Computed values

Compound & Symmetry & Case & Theory & Remark & Result & lab value \\
\hline
Cu$_{3}$PtNi$_{2}$ & P3m1 & - & PBEsol & - & lowest zone-center optical phonon frequency (negative if imaginary) 50.82 cm⁻¹ & - \\
InGaTe & P3m1 & -2% uniaxial strain along [0001] & PBEsol & without LO-TO splitting & top zone-centre optical mode 136 cm⁻¹ & - \\
TaN & P-62m & - & r2SCAN+D3(BJ)+SOC & - & theoretical VBM–CBM gap 0.00 eV & band gap = 0 eV (ε, hexagonal, a metal, no gap) \\
Ga$_{2}$AlSb$_{3}$ & Pmm2 & - & r²SCAN & without LO-TO splitting & top zone-centre optical mode 326 cm⁻¹ & - \\
PtSnSeS$_{2}$ & C2/m & - & optB88-vdW & - & mean atomic volume 25.5 Å3/atom & - \\
Ge$_{2}$As$_{2}$Te$_{5}$ & P$\bar{3}$m1 & -2.4% biaxial strain in the (10-10) plane & rVV10 & - & lowest zone-center optical phonon frequency (negative if imaginary) -87.81 cm⁻¹ & - \\
Cs$_{3}$AgO & P6$_{3}$/mmc & - & SevenNet-0+D3(BJ) (machine-learned potential) & - & C$_{44}$ 2.90 GPa; frequency of the highest optical mode at Γ in the computed cell 298.1 cm⁻¹; VRH Poisson's ratio 0.339; polycrystalline longitudinal elastic wave velocity v$_{l}$ 2.244 km/s; isotropic aggregate V$_{S}$ 1.107 km/s; Debye temperature (elastic) 111.2 K & - \\
V$_{2}$SnPtS$_{8}$ & P3m1 & - & HSE06 & - & magnetic moment per atom 0.17 μB/atom & - \\
TaFePtPd & I-4m2 & +1% biaxial strain in the (001) plane & PET-OMat-S (machine-learned potential) & - & mean atomic volume 15.1 Å3/atom & - \\
Pb2Sn2SSe3 & Pmm2 & -0.75% uniaxial strain along [010] & PET-OMat-S (machine-learned potential) & without LO-TO splitting & top zone-centre optical mode 181 cm⁻¹ & - \\
SrZrSO$_{6}$ & P312 & - & r²SCAN & - & mean atomic volume 13.1 Å3/atom & - \\
Mg$_{2}$Ta$_{2}$O$_{7}$ & Fd$\bar{3}$m & - & MS1 & - & effective mass of electrons 0.52 m0 & - \\
BaCaAs$_{2}$ & P$\bar{6}$m2 & - & SevenNet-0 (machine-learned potential) & - & lowest zone-center optical phonon frequency (negative if imaginary) 79.10 cm⁻¹ & - \\
Hf$_{2}$RuN$_{3}$ & Immm & - & HLE17 & - & density of states N(E) averaged over approximately E$_{F}$ ± 0.2 eV 0.244 states/eV per atom & - \\
chalcopyrite ZnSnAs$_{2}$ & - & -1.6% uniaxial strain along [001] & HSE06 & - & mean atomic volume 25.4 Å3/atom & unstrained ZnSnAs2 (I-42d): volume = 25.04 Å³/atom (diffraction) \\
SrLaAg$_{2}$Si$_{2}$ & P$\bar{3}$m1 & - & SevenNet-0 (machine-learned potential) & - & Hill shear modulus 19.21 GPa; VRH Young's modulus 51.25 GPa; C$_{11}$ 90.32 GPa; C$_{12}$ 45.17 GPa; C$_{13}$ 40.89 GPa; C$_{33}$ 51.66 GPa & - \\
LaScSe$_{2}$ & R3m & on the lattice of YScSe2 & PBEsol & - & ρ$_{ph}$(300 K) in the ab plane 20.95 μΩ cm; c-axis electron-phonon resistivity at 300 K 39.34 μΩ cm; electron-phonon interaction constant lambda 0.151; average distance an electron travels between collisions at 300 K 13.13 nm & - \\
orthorhombic ordered Hf$_{0.5}$Ti$_{0.5}$GaSb & Imma & - & LDA & doubtful: it includes the strain energy of another functional's geometry & ΔE$_{f}$ -0.37 eV atom⁻¹ & - \\
SnGe & C2/m & - & PBEsol & without LO-TO splitting & top zone-centre optical mode 258 cm⁻¹ & - \\
Lu$_{4}$Au$_{3}$Li & P4/mmm & on the lattice of Y4Au3Li & PBEsol+SOC & - & density of states N(E) averaged over approximately E$_{F}$ ± 0.2 eV 0.524 states/eV per atom & - \\
CsMgAgS$_{2}$ & Cmme & - & r2SCAN+D3(BJ)-ATM+SOC & - & mean atomic volume 27.0 Å3/atom & - \\
BaIr$_{2}$BAs & I4mm & - & PBEsol & - & lowest zone-center optical phonon frequency (negative if imaginary) 83.27 cm⁻¹; ρ$_{ph}$(300 K) in the ab plane 42.26 μΩ cm; c-axis electron-phonon resistivity at 300 K 34.76 μΩ cm; electron-phonon interaction constant lambda 0.250; average distance an electron travels between collisions at 300 K 8.241 nm & - \\
SrMn$_{2}$C$_{2}$ & I4/mmm & - & HISS & - & mean atomic volume 13.6 Å3/atom & - \\
In$_{4}$NP$_{2}$As & Cm & - & PBEsol & - & lowest zone-center optical phonon frequency (negative if imaginary) 46.90 cm⁻¹ & - \\
CaScLi$_{2}$Ga$_{2}$ & P$\bar{3}$m1 & - & HISS & - & lowest zone-center optical phonon frequency (negative if imaginary) 85.70 cm⁻¹ & - \\
Ca$_{2}$Si & Fm$\bar{3}$m & +1.5% uniaxial strain along [001] & M05 & - & theoretical VBM–CBM gap 1.66 eV & unstrained Ca2Si (Pnma): band gap = 0.9 eV (298 K, from conductivity slope or optical absorption edge, not stated which) \\
1T-SiTe2 & P-3m1 & +2% uniaxial strain along [11-20], other dimensions held & optB88-vdW & - & lowest zone-center optical phonon frequency (negative if imaginary) 76.57 cm⁻¹ & - \\
Ba$_{2}$MgCdGa$_{6}$ & C222 & - & r²SCAN & - & density ρ 5.825 g cm⁻³; average nearest-neighbor distance 2.840 Å; a-axis lattice constant 6.446 Å; lattice parameter b 11.38 Å; unit-cell parameter c 6.448 Å; average distance from Mg to its 4 nearest neighbors 2.749 Å & - \\
Ga$_{2}$Te$_{5}$ & I4/m & - & PET-MAD-S 1.6 (machine-learned potential) & - & mean atomic volume 32.4 Å3/atom & - \\
LiCaAs & P6$_{3}$/mmc & - & r²SCAN & - & ΔE$_{f}$ -1.22 eV atom⁻¹ & - \\
TiRh$_{3}$ & Pm$\bar{3}$m & - & AM05 & - & ΔE$_{f}$ -0.63 eV atom⁻¹ & - \\
MnCr2Se4 & P-1 & -1% biaxial strain in the (001) plane & HISS & doubtful & maximum spin magnetic moment on a single atom 4.605 Bohr magnetons; strain energy 1.927 meV per atom; mean biaxial stress (tension positive) -1.476 GPa & - \\